## orthorhombic Ra2SrS3 (Immm, orthorhombic)
GGA-PBEsol results
average volume per atom: 32 Å³/atom

## trigonal SiGe (P-3m1, trigonal)
GFN1-xTB (tight binding) results
average volume per atom: 23 Å³/atom

## rhombohedral barium titanium oxide, [11-20] axis strained uniaxially by +1.5%
optB86b-vdW results
average volume per atom: 13 Å³/atom
observed: unstrained BaTiO3 (R3m): volume = 12.84 Å³/atom (diffraction)

## orthorhombic La2MnCoSi6 (Amm2, orthorhombic), (001) in-plane biaxial strain of -1.5%
r2SCAN meta-GGA results
average volume per atom: 17 Å³/atom

## β-lithium aluminide (Fd-3m, cubic), (110) in-plane biaxial strain of +2.25%
GGA-PBEsol results
average volume per atom: 16 Å³/atom

## tetragonal Sr2Ca2Bi2S (I4/mmm, tetragonal), [001] axis strained uniaxially by -1.5%
GGA-PBEsol results
average volume per atom: 33 Å³/atom

## cubic AgZnSn (F-43m, cubic)
SCAN+rVV10 results
average volume per atom: 21 Å³/atom

## tetragonal Ti4PtLi (P4/mmm, tetragonal), (110) in-plane biaxial strain of -2.4%
rev-vdW-DF2 results
average volume per atom: 16 Å³/atom

## trigonal In5GaSb5As (P3m1, trigonal)
MACE-MPA-0 (machine-learned potential) results
average volume per atom: 34 Å³/atom

## InB3As4 (R3m), at 10 GPa
r2SCAN meta-GGA results
average volume per atom: 15 Å³/atom

## rhombohedral NbPdS2 (R-3m, rhombohedral)
r2SCAN meta-GGA results
average volume per atom: 18 Å³/atom

## orthorhombic Zr6SeS3 (Amm2, orthorhombic)
r2SCAN+D3(BJ) results
average volume per atom: 20 Å³/atom

## ZrTi2Ru3 (P4/mmm)
GGA-PBEsol results
average volume per atom: 15 Å³/atom

## cubic CsRbNaAlH6 (F-43m, cubic)
SCAN results
average volume per atom: 15 Å³/atom

## ZnSiO3 (Pm-3m)
HSE06 hybrid DFT results
average volume per atom: 9 Å³/atom
observed: ZnSiO3 (C2/c): volume = 11.05 Å³/atom (diffraction)

## hexagonal W4GaC2As (P-6m2, hexagonal)
optB88-vdW results
average volume per atom: 14 Å³/atom

## trigonal Rb2LiIrI6 (P-3m1, trigonal), at 4 GPa
PET-OMAD-S (machine-learned potential) results
average volume per atom: 30 Å³/atom

## Ba3SeTe2 (P-3m1)
GGA-PBEsol results
average volume per atom: 39 Å³/atom

## cubic Hf2MoPd (Fm-3m, cubic)
OFR2 results
average volume per atom: 17 Å³/atom

## orthorhombic TaW3 (Immm, orthorhombic), (001) in-plane biaxial strain of +2%
DFT-LDA results
average volume per atom: 16 Å³/atom

## BaMgAu2Sn (I-4m2)
OFR2 results
average volume per atom: 25 Å³/atom

## tetragonal IrIn6 (P4/mmm, tetragonal), (110) in-plane biaxial strain of -3%
HISS results
average volume per atom: 23 Å³/atom

## orthorhombic CsCuS (Cmcm, orthorhombic)
WC results
average volume per atom: 36 Å³/atom

## cubic Cd3PbS4 (Pm-3m, cubic)
MACE-MPA-0 (machine-learned potential) results
average volume per atom: 22 Å³/atom

## monoclinic PbSnO3 (lead metastannate) (C2/m, monoclinic)
r2SCAN meta-GGA results
average volume per atom: 15 Å³/atom
observed: PbSnO3 (Fd-3m): volume = 15.39 Å³/atom (diffraction)

## trigonal GeZr2S3Se3 (P3m1, trigonal), (10-10) in-plane biaxial strain of -1.5%
rVV10 results
average volume per atom: 23 Å³/atom

## monoclinic Pt2CoNi (C2/m, monoclinic)
SevenNet-l3i5 (machine-learned potential) results
average volume per atom: 14 Å³/atom

## hexagonal LaScZn4 (P6/mmm, hexagonal)
SevenNet-0 (machine-learned potential) results
average volume per atom: 20 Å³/atom

## triclinic Ta8MnMo (P-1, triclinic), at 7.5 GPa
GGA-PBEsol results
average volume per atom: 16 Å³/atom

## TiO2-II (Pbcn), +1.2% uniaxial strain along [010]
r2SCAN meta-GGA results
average volume per atom: 10 Å³/atom
observed: unstrained TiO2 (P42/mnm): volume = 10.41 Å³/atom (diffraction)

## monoclinic SnGeSe4 (C2/m, monoclinic), (100) in-plane biaxial strain of +1.5%
BEEF-vdW results
average volume per atom: 28 Å³/atom

## Sc2InS (R-3m)
GGA-PBEsol results
average volume per atom: 20 Å³/atom